DFT results

Crystal, Method, Volume [Å^3/atom], expt.
rock-salt PbSe, DFT (PBE), 30, "volume 28.45 Å³/atom (120 K, diffraction)"